Simulation summary

Gd4CaON4 [#87] (temperature: 300) was studied in Boltzmann equation in the hybrid HSE06 (remark: without scattering by spins), where its average lattice thermal conductivity at 300 K from the Boltzmann transport equation (HSE06) equals 7.32 W m⁻¹ K⁻¹, its smallest eigenvalue of κ_lat (HSE06, phonon BTE, T = 300 K) equals 7.10 W m⁻¹ K⁻¹ and its anisotropy factor κ_lat(max)/κ_lat(min) at T = 300 K from the BTE with the HSE06 hybrid functional equals 1.09.
Within Boltzmann equation in the hybrid HSE06, ordered Mg0.5Hg0.5Se [#31] (temperature: 300) is found to have an average lattice thermal conductivity at 300 K from the Boltzmann transport equation (HSE06) of 1.54 W m⁻¹ K⁻¹, a smallest eigenvalue of κ_lat (HSE06, phonon BTE, T = 300 K) of 1.02 W m⁻¹ K⁻¹, an anisotropy factor κ_lat(max)/κ_lat(min) at T = 300 K from the BTE with the HSE06 hybrid functional of 1.90, a mean ratio of phonon linewidth to phonon frequency at 300 K from the Boltzmann equation with HSE06 force constants of 3.64 % and a ratio of coherences' conductivity κC to total lattice thermal conductivity at 300 K (Boltzmann equation, HSE06) of 5.85 %.
ZnMg2As2 [#156] (temperature: 300) was studied in Boltzmann equation in the hybrid HSE06, where its average lattice thermal conductivity at 300 K from the Boltzmann transport equation (HSE06) equals 1.73 W m⁻¹ K⁻¹, its smallest eigenvalue of κ_lat (HSE06, phonon BTE, T = 300 K) equals 1.23 W m⁻¹ K⁻¹, its anisotropy factor κ_lat(max)/κ_lat(min) at T = 300 K from the BTE with the HSE06 hybrid functional equals 1.62, its mean ratio of phonon linewidth to phonon frequency at 300 K from the Boltzmann equation with HSE06 force constants equals 4.34 % and its ratio of coherences' conductivity κC to total lattice thermal conductivity at 300 K (Boltzmann equation, HSE06) equals 12.83 %.
Within Boltzmann equation in the hybrid HSE06, Li4OsH6 [R-3c] (temperature: 300) is found to have an average lattice thermal conductivity at 300 K from the Boltzmann transport equation (HSE06) of 4.30 W m⁻¹ K⁻¹, a smallest eigenvalue of κ_lat (HSE06, phonon BTE, T = 300 K) of 3.78 W m⁻¹ K⁻¹, an anisotropy factor κ_lat(max)/κ_lat(min) at T = 300 K from the BTE with the HSE06 hybrid functional of 1.41, a mean ratio of phonon linewidth to phonon frequency at 300 K from the Boltzmann equation with HSE06 force constants of 6.00 % and a ratio of coherences' conductivity κC to total lattice thermal conductivity at 300 K (Boltzmann equation, HSE06) of 9.27 %.
Within Boltzmann equation in the hybrid HSE06, ordered InSb0.5As0.5 [#122] (temperature: 300) is found to have an average lattice thermal conductivity at 300 K from the Boltzmann transport equation (HSE06) of 13.96 W m⁻¹ K⁻¹, a smallest eigenvalue of κ_lat (HSE06, phonon BTE, T = 300 K) of 13.32 W m⁻¹ K⁻¹, an anisotropy factor κ_lat(max)/κ_lat(min) at T = 300 K from the BTE with the HSE06 hybrid functional of 1.07 and a mean ratio of phonon linewidth to phonon frequency at 300 K from the Boltzmann equation with HSE06 force constants of 1.04 %.
Within Boltzmann equation in the hybrid HSE06, Al6C3N2 [R-3m] (temperature: 300, grain: 20) is found to have an average lattice thermal conductivity at 300 K from the Boltzmann transport equation (HSE06) of 25.11 W m⁻¹ K⁻¹, a smallest eigenvalue of κ_lat (HSE06, phonon BTE, T = 300 K) of 22.87 W m⁻¹ K⁻¹, an anisotropy factor κ_lat(max)/κ_lat(min) at T = 300 K from the BTE with the HSE06 hybrid functional of 1.15, a mean ratio of phonon linewidth to phonon frequency at 300 K from the Boltzmann equation with HSE06 force constants of 1.25 %, a ratio of coherences' conductivity κC to total lattice thermal conductivity at 300 K (Boltzmann equation, HSE06) of 2.47 % and a directionally averaged HSE06 κL at 300 K with 20 nm grains of 9.54 W m⁻¹ K⁻¹.
TbBiO3 [R3c] (temperature: 300) was studied in Boltzmann equation in the hybrid HSE06, where its average lattice thermal conductivity at 300 K from the Boltzmann transport equation (HSE06) equals 4.19 W m⁻¹ K⁻¹, its smallest eigenvalue of κ_lat (HSE06, phonon BTE, T = 300 K) equals 3.80 W m⁻¹ K⁻¹, its anisotropy factor κ_lat(max)/κ_lat(min) at T = 300 K from the BTE with the HSE06 hybrid functional equals 1.16, its mean ratio of phonon linewidth to phonon frequency at 300 K from the Boltzmann equation with HSE06 force constants equals 2.92 % and its ratio of coherences' conductivity κC to total lattice thermal conductivity at 300 K (Boltzmann equation, HSE06) equals 5.91 %.
Within Boltzmann equation in the hybrid HSE06, Cs3AuGe4 [Pmmn] (temperature: 300) is found to have an average lattice thermal conductivity at 300 K from the Boltzmann transport equation (HSE06) of 0.36 W m⁻¹ K⁻¹, a smallest eigenvalue of κ_lat (HSE06, phonon BTE, T = 300 K) of 0.24 W m⁻¹ K⁻¹, an anisotropy factor κ_lat(max)/κ_lat(min) at T = 300 K from the BTE with the HSE06 hybrid functional of 2.26, a mean ratio of phonon linewidth to phonon frequency at 300 K from the Boltzmann equation with HSE06 force constants of 6.84 % and a ratio of coherences' conductivity κC to total lattice thermal conductivity at 300 K (Boltzmann equation, HSE06) of 21.33 %.
Within Boltzmann equation in the hybrid HSE06, YVO4 [I41/amd] (temperature: 300) is found to have an average lattice thermal conductivity at 300 K from the Boltzmann transport equation (HSE06) of 8.93 W m⁻¹ K⁻¹, a smallest eigenvalue of κ_lat (HSE06, phonon BTE, T = 300 K) of 7.70 W m⁻¹ K⁻¹, an anisotropy factor κ_lat(max)/κ_lat(min) at T = 300 K from the BTE with the HSE06 hybrid functional of 1.48, a mean ratio of phonon linewidth to phonon frequency at 300 K from the Boltzmann equation with HSE06 force constants of 1.90 % and a ratio of coherences' conductivity κC to total lattice thermal conductivity at 300 K (Boltzmann equation, HSE06) of 5.00 %. When YVO4 (I41/amd) is measured, the thermal conductivity is 8.9 W/(m K) (in the basal plane, 295 K, quasi-one-dimensional flash method).
Bi2MgO6 (magnesium bismuthate) [#136] (temperature: 300) was studied in Boltzmann equation in the hybrid HSE06, where its average lattice thermal conductivity at 300 K from the Boltzmann transport equation (HSE06) equals 13.98 W m⁻¹ K⁻¹, its smallest eigenvalue of κ_lat (HSE06, phonon BTE, T = 300 K) equals 13.43 W m⁻¹ K⁻¹, its anisotropy factor κ_lat(max)/κ_lat(min) at T = 300 K from the BTE with the HSE06 hybrid functional equals 1.12, its mean ratio of phonon linewidth to phonon frequency at 300 K from the Boltzmann equation with HSE06 force constants equals 1.31 % and its ratio of coherences' conductivity κC to total lattice thermal conductivity at 300 K (Boltzmann equation, HSE06) equals 2.01 %.
Within Boltzmann equation in the hybrid HSE06, Ba5In4Te4S7 [Imm2] (temperature: 300) is found to have an average lattice thermal conductivity at 300 K from the Boltzmann transport equation (HSE06) of 1.09 W m⁻¹ K⁻¹, a smallest eigenvalue of κ_lat (HSE06, phonon BTE, T = 300 K) of 0.59 W m⁻¹ K⁻¹, an anisotropy factor κ_lat(max)/κ_lat(min) at T = 300 K from the BTE with the HSE06 hybrid functional of 3.20, a mean ratio of phonon linewidth to phonon frequency at 300 K from the Boltzmann equation with HSE06 force constants of 2.66 % and a ratio of coherences' conductivity κC to total lattice thermal conductivity at 300 K (Boltzmann equation, HSE06) of 11.51 %.
Mg2Ge2Sb3P [#5] (temperature: 300) was studied in Boltzmann equation in the hybrid HSE06, where its average lattice thermal conductivity at 300 K from the Boltzmann transport equation (HSE06) equals 8.13 W m⁻¹ K⁻¹, its smallest eigenvalue of κ_lat (HSE06, phonon BTE, T = 300 K) equals 7.43 W m⁻¹ K⁻¹, its anisotropy factor κ_lat(max)/κ_lat(min) at T = 300 K from the BTE with the HSE06 hybrid functional equals 1.15, its mean ratio of phonon linewidth to phonon frequency at 300 K from the Boltzmann equation with HSE06 force constants equals 1.00 % and its ratio of coherences' conductivity κC to total lattice thermal conductivity at 300 K (Boltzmann equation, HSE06) equals 0.68 %.